Calculated properties

berndtite (SnS₂) (space group P-3m1), -1% [1-100] uniaxial strain
functional: r2SCAN+D3(BJ)
remark: without LO-TO splitting
top zone-centre optical mode: 349 cm-1
expt.: unstrained SnS2 (P-3m1): highest zone-centre phonon 339 cm⁻¹ (single crystal, room-temperature far-infrared reflectivity)

W3TiC2Si2 (space group P3m1)
functional: HSE12s+SOC
theoretical bandgap energy: 0.00 eV

LuSc5N6 (space group P-3m1)
functional: r2SCAN+SOC
V/N: 11.7 A^3/atom

CsRbTe2 (space group Pmc21), -1% biaxial strain in the (001) plane
functional: DFT-LDA
V/N: 38.4 A^3/atom

YInAl2N4 (space group I-4), +1.5% biaxial strain in the (001) plane
functional: PET-OMAD-S+D3(BJ) (machine-learned potential)
remark: without LO-TO splitting
top zone-centre optical mode: 682 cm-1

monoclinic Zr₂TiSSe₅ (space group Cm)
functional: r2SCAN+D3(BJ)
V/N: 23.9 A^3/atom

trigonal BaTa₂S₆ (space group P-31m)
functional: HSE06 hybrid DFT
formation enthalpy: -1.35 eV atom⁻¹

tetragonal ZrAuZn (space group I4mm)
functional: r2SCAN meta-GGA
formation enthalpy: -0.40 eV atom⁻¹

monoclinic Ag₂Au₂Sn (space group Cm)
functional: GGA-PBEsol
V/N: 17.9 A^3/atom

orthorhombic MgSn₂S₂Se (space group Immm), in the MgPb₂S₂Se lattice
functional: GGA-PBEsol
lowest zone-center optical phonon frequency (negative if imaginary): -73.16 cm-1

cubic MgGa₃O (space group Pm-3m)
functional: HSE06 hybrid DFT
formation enthalpy: -0.11 eV atom⁻¹

orthorhombic BaSI (space group Immm)
functional: GW (G0W0@HSE06)
theoretical smallest valence-to-conduction band gap at the same k-point: 4.402 eV

Ca3Mg3Zn2 (space group P-62m)
functional: PBEsol+D3
electronic DOS in a window of about ±0.2 eV centered on the Fermi energy: 0.730 states/eV per atom

rhombohedral HgZn₄Se₂Te₃ (space group R3m), +2.4% [11-20] uniaxial strain
functional: Stillinger-Weber (force field)
remark: without LO-TO splitting
top zone-centre optical mode: 312 cm-1

Ca2SbH (space group P4/nmm)
functional: DFT-LDA
remark: doubtful: the gap is so narrow that the bands may be inverted
direction-averaged hole mass mh (harmonic mean): 0.403 m0

tetragonal AgPt₂Zn (space group I-4m2)
functional: MS2
formation enthalpy: -0.15 eV atom⁻¹

Sc2O2S (space group P-3m1)
functional: r2SCAN meta-GGA
theoretical smallest valence-to-conduction band gap at the same k-point: 3.316 eV

rhombohedral CsAgF₂ (space group R-3m)
functional: r2SCAN meta-GGA
formation enthalpy: -1.94 eV atom⁻¹

NbNi2 (space group P6/mmm)
functional: GGA-PBEsol
bulk modulus: 219 GPa

YInSe2 (space group Amm2)
functional: GGA-PBEsol
V/N: 23.3 A^3/atom

triclinic Hg₂SiSe₂S₂ (space group P1)
functional: WC
remark: doubtful: it includes the strain energy of another functional's geometry
formation enthalpy: -0.36 eV atom⁻¹

orthorhombic SBr (space group Aea2), under an applied pressure of 4 GPa
functional: HISS+SOC
theoretical smallest valence-to-conduction band gap at the same k-point: 3.482 eV

MgCdSi2SbAs3 (space group P1)
functional: r2SCAN+rVV10
remark: doubtful: it includes the strain energy of another functional's geometry
formation enthalpy: -0.21 eV atom⁻¹

cubic MgHfPtZn (space group F-43m), under an applied pressure of 5 GPa
functional: r2SCAN meta-GGA
lowest zone-center optical phonon frequency (negative if imaginary): 105.3 cm-1

orthorhombic SnSi₅ (space group Imm2), in the GeSi₅ lattice
functional: HSE03
theoretical smallest valence-to-conduction band gap at the same k-point: 0.785 eV

rhombohedral KYTe₂ (space group R3m)
functional: GGA-PBEsol
remark: without LO-TO splitting
top zone-centre optical mode: 186 cm-1

trigonal HgO (space group P3₂21), +3% (11-20) biaxial strain
functional: BLYP+D3(BJ)
V/N: 17.8 A^3/atom
expt.: unstrained HgO (Imm2): volume 16.13 Å³/atom (diffraction)

tetragonal Sc₂TaNbGe₂ (space group P-4m2)
functional: GGA-PBEsol
electronic DOS in a window of about ±0.2 eV centered on the Fermi energy: 0.980 states/eV per atom

Ta2AlC MAX phase (space group P63/mmc)
functional: LAK
electronic DOS in a window of about ±0.2 eV centered on the Fermi energy: 0.299 states/eV per atom

tetragonal Tl₂MnSnS₄ (space group I-42m)
functional: GGA-PBEsol
modulus of rigidity (Hill average): 14.09 GPa
VRH Young's modulus: 36.99 GPa
Γ-point frequency of the computational cell's topmost phonon branch: 347.1 cm-1
polycrystalline Poisson's ratio ν (Hill average): 0.312
polycrystalline longitudinal sound velocity: 2.891 km/s
isotropic aggregate VS: 1.511 km/s

tetragonal AgBiF₄ (space group I4₁/amd)
functional: HSE12s
V/N: 15.3 A^3/atom

orthorhombic ZnSiO₃ (space group Ibam)
functional: r2SCAN meta-GGA
V/N: 13.9 A^3/atom
expt.: ZnSiO3 (C2/c): volume 11.05 Å³/atom (diffraction)